DFT results

We ran DD-PBE0 on a cesium-for-thallium substitution (4-fold site) in ZrTl₄S₄ (C2/m) (1 of 12 replaced) and found that its calculated widest gap near the Fermi level is 1.823 eV and its calculated gap between filled and empty levels is 1.823 eV.
We ran HSE06 on the neutral chromium self-interstitial in CrBiF₆ (R3̄) (32-atom supercell) (remark: doubtful: the run may have ended in a false, metastable or unconverged electronic or spin state) and found that its calculated widest gap near the Fermi level is 2.052 eV and its calculated gap between filled and empty levels is 0.000 eV.
We ran r2SCAN0 on the neutral lead vacancy (site 1 of 3) in Ti₄Pb₃SrO₁₂ (Amm2) (40-atom supercell) (remark: doubtful) and found that its calculated widest gap near the Fermi level is 2.485 eV.
When a nickel-for-copper substitution in CuAu-ordered copper aluminum diselenide (P4̄m2) (1 of 8 replaced) is calculated with HSE06+D3(BJ) (remark: doubtful), the calculated widest gap near the Fermi level is 2.004 eV. In the lab, undoped CuAlSe2 (I-42d) shows a band gap of 2.67 eV (direct).
When a gold-for-tellurium substitution (4-fold site) in digallium pentatelluride (Ga₂Te₅) (I4/m) (1 of 20 replaced) is calculated with PBEsol, the calculated widest gap near the Fermi level is 0.463 eV and the calculated gap between filled and empty levels is 0.000 eV. As measured, Ga2Te5 (I4/m) has a smallest direct gap of 1.36 eV (film, optical absorption corrected for scattering).
We ran SCAN0 on Sr4Sn2PO7 (Cmm2) (far pair) and found that its calculated widest gap near the Fermi level is 1.330 eV, its calculated gap between filled and empty levels is 0.000 eV, its net spin moment of the cell is 2 μB and its largest spin moment on one atom is 0.369 μB.
We ran HSE06 on a copper-for-tin substitution in SnPb₂Se₂Te (P3m1) (1 of 4 replaced) and found that its calculated widest gap near the Fermi level is 0.430 eV and its calculated gap between filled and empty levels is 0.000 eV.
When a silicon-for-phosphorus substitution (site 6 of 6) in Ga₄NP₃ (Cm) (1 of 12 replaced) is calculated with HSE06, the calculated widest gap near the Fermi level is 0.481 eV and the calculated gap between filled and empty levels is 0.000 eV.
We ran HSE06 on NiBa₃O₄ (R3̄c) and found that its calculated widest gap near the Fermi level is 3.530 eV, its calculated gap between filled and empty levels is 3.530 eV and its largest spin moment on one atom is 1.516 μB.
We ran TASK on a magnesium-for-silicon substitution (site 2 of 4) in silica (SiO₂) (P1) (1 of 8 replaced) and found that its calculated widest gap near the Fermi level is 6.875 eV and its calculated gap between filled and empty levels is 0.376 eV. Experiment gives undoped SiO2 (amorphous) a band gap of 8.8 eV (photoconductivity threshold taken as the gap).
We ran r2SCAN+rVV10 on a silver-for-tellurium substitution in α-tellurium dioxide (1 of 16 replaced) and found that its calculated widest gap near the Fermi level is 1.910 eV and its calculated gap between filled and empty levels is 0.173 eV. When undoped TeO2 (P41212) is measured, the band gap is 3.58 eV (powder, 295 K, diffuse reflectance).
We ran r²SCAN on a selenium-for-bromine substitution in CaHSBr (P6₃mc) (1 of 18 replaced) and found that its calculated widest gap near the Fermi level is 3.309 eV and its calculated gap between filled and empty levels is 0.979 eV.